Task: estimate the WC result for η-Sn4Au in Ccce.
Answer: average DOS within approximately ±0.2 eV of the Fermi level 0.450 states/eV per atom

Task: estimate the r2SCAN+rVV10 result for Al2Hf3Ba3P2 in P-4m2 (remark: doubtful: it includes the strain energy of another functional's geometry).
Answer: formation energy -0.04 eV atom⁻¹

Task: estimate the DFT (PBE) result for KGaF4 in I-4m2.
Answer: formation energy -2.67 eV atom⁻¹

Q: What does optB88-vdW give for NbTiSr2O6 in P4/mmm (+2.4% uniaxial deformation along [110], cell otherwise fixed)?
A: The average DOS within approximately ±0.2 eV of the Fermi level is 0.205 states/eV per atom.

Task: estimate the DFT (PBE) result for cubic barium metastannate in Pm-3m (+1.5% biaxial strain parallel to (111)).
Answer: E_strained − E_unstrained 5.225 meV per atom and direction-averaged in-plane stress σip (positive for tension) 4.006 GPa

Task: estimate the DFT (PBEsol) result for Ga4B2N3As3 in Cm (fixed Ga4B2N3Sb3 cell).
Answer: average DOS within approximately ±0.4 eV of the Fermi level 0.255 states/eV per atom

Q: What does r2SCAN meta-GGA give for PrN in Fm-3m?
A: The calculated band gap Eg is 0.00 eV.
When it is measured, the smallest direct gap is 1.03 eV (optical absorption edge).

Q: What does DFT (PBEsol) give for hexagonal dilithium peroxide in P6_3/mmc (remark: without LO-TO splitting)?
A: The ω_max(Γ) is 829 cm-1.
In the lab, it shows a highest zone-centre phonon of 790 cm⁻¹ (powder, Raman).

Q: What does HSE06 hybrid DFT give for ferric niobate in F222?
A: The largest on-site spin moment is 4.004 μB.

Q: What does PET-OMat-S (machine-learned potential) give for TiPtSiGe in Pmn21?
A: The mean atomic volume is 16.2 A^3/atom.

Q: What does MACE-MPA-0 (machine-learned potential) give for SnMgNa2 in P6_3/mmc?
A: The mean atomic volume is 27.6 A^3/atom.
In experiments on it, the volume is 27.85 Å³/atom (293 K, diffraction).

Task: estimate the AM05 result for Ti4CdAlC2 in P-6m2.
Answer: average DOS within approximately ±0.2 eV of the Fermi level 0.510 states/eV per atom

Task: estimate the r2SCAN meta-GGA result for Al2Ga2N3As in Cm (uniaxial [001] strain of +1.5%).
Answer: average DOS within approximately ±0.2 eV of the Fermi level 0.057 states/eV per atom

Q: What does PET-OMat-S (machine-learned potential) give for ordered Sn0.5Si0.5O2 in Pmmm (under 5 GPa pressure)?
A: The mean atomic volume is 10.2 A^3/atom.

Task: estimate the PET-OMAD-S (machine-learned potential) result for CaBa2B2O6 in C2/m (-2% biaxial strain parallel to (001)).
Answer: mean atomic volume 13.4 A^3/atom
Experimentally, unstrained CaBa2B2O6 (C2/m) has a volume of 13.76 Å³/atom (diffraction).

Task: estimate the PET-OMat-S (machine-learned potential) result for Ba2PVO6 in P4/mmm.
Answer: compression modulus 120 GPa

Q: What does LDA+U give for Eu3SrO4 in Pm-3m?
A: The largest on-site spin moment is 6.734 μB.

Q: What does PBE+D3(BJ) give for BaPb3 in R-3m?
A: The mean atomic volume is 34.2 A^3/atom.

Task: estimate the rev-vdW-DF2 result for SnPbBr2I2 in Pm (under biaxial strain of +2.4% in the (001) plane, other dimensions fixed).
Answer: average nearest-neighbor distance 3.094 angstrom, shortest center-to-vertex distance in the Sn coordination polyhedron 2.939 angstrom and maximum first-shell bond length around tin 3.340 angstrom

Task: estimate the DFT (PBE) result for normal spinel magnesium orthostannate.
Answer: mean atomic volume 11.6 A^3/atom

Task: estimate the DFT (PBEsol) result for Hf5ZrN6 in P-6m2 (-1% biaxial strain in the (0001) plane).
Answer: mean atomic volume 11.3 A^3/atom

Q: What does r2SCAN meta-GGA give for SnCu3 in P6_3/mmc (uniaxial [1-100] strain of +3%) (remark: doubtful: the k-mesh, or the interpolation on it, may be too coarse; without LO-TO splitting)?
A: The ω_max(Γ) is 224 cm-1.

Task: estimate the DFT (PBEsol) result for ordered Mg0.5Zn0.5O in Cm (+0.75% biaxial strain parallel to (001)) (remark: without LO-TO splitting).
Answer: ω_max(Γ) 540 cm-1

Task: estimate the DFT-LDA result for MoVSnSe6 in P3m1 (remark: doubtful: it includes the strain energy of another functional's geometry).
Answer: formation energy -0.39 eV atom⁻¹